Calculated properties

Calculations on Ag1 C1 N1 O1 (P2₁/m) (-4.5% strain applied along the [100] axis) with r2SCAN+D3(BJ) yield an average volume per atom of 13.9 Å^3/atom. Measurements on unstrained Ag1 C1 N1 O1 (P21/m) find a volume of 14.89 Å³/atom (diffraction).
With r2SCAN+D3(BJ)-ATM, we obtain for 1T-hafnium disulfide an average volume per atom of 22.6 Å^3/atom.
Calculations on the Nb-V-W compound NbVW (Imma) with DFT-r2SCAN yield an average volume per atom of 16.2 Å^3/atom.
With r2SCAN+SOC, we obtain for the Ba-Ca-Pb-Bi compound BaCaPbBi (Pmmm) an average volume per atom of 35.0 Å^3/atom.
With DFT (LDA), we obtain for lutetium orthovanadate (LuVO₄) (Cmcm) an average volume per atom of 13.8 Å^3/atom. Experiment gives LuVO4 (I41/amd) a volume of 12.80 Å³/atom (298 K, diffraction).
With SCAN+rVV10, we obtain for cobalt palladium copper nitride (CoPdCu₂N) (P4/mmm) (-3% equibiaxial strain in (001)) an average volume per atom of 10.6 Å^3/atom.
Calculations on GaAl6BN8 (F-43m) (at 6 GPa) with DFT-r2SCAN yield an average volume per atom of 9.7 Å^3/atom.
Calculations on Cu2CdPbS2Se2 (Fmm2) with DFT (LDA) yield an average volume per atom of 22.4 Å^3/atom.
Calculations on potassium calcium bromide (KCaBr₃) (Cmcm) (-1.5% equibiaxial strain in (001)) with DFT-PBEsol yield an average volume per atom of 30.7 Å^3/atom.
With DFT-r2SCAN, we obtain for the Mn-Co-Ru-Bi compound Mn₃CoRu₅Bi₃ (Imm2) an average volume per atom of 15.7 Å^3/atom.
With DFT-HSE06, we obtain for the Ba-Ca-Ag-Sn compound BaCaAg₂Sn₂ (Imm2) an average volume per atom of 27.8 Å^3/atom.
With DFT-r2SCAN, we obtain for magnesium cadmium selenide (Mg₂CdSe₃) (Cc) an average volume per atom of 27.1 Å^3/atom.
Calculations on the Hf-V-In compound HfV₂In₄ (I4/mmm) with PET-OMAD-S (machine-learned potential) yield an average volume per atom of 18.9 Å^3/atom.
With DFT-r2SCAN, we obtain for Ti2TaNbN4 (P3m1) an average volume per atom of 12.6 Å^3/atom.
Calculations on thallium cadmium zinc fluoride (Tl₂CdZnF₆) (P4/mmm) with DFT-r2SCAN yield an average volume per atom of 15.6 Å^3/atom.
Calculations on Zn3Al3Sb2AsSe3 (Cm) with vdW-DF3-opt2 yield an average volume per atom of 25.1 Å^3/atom.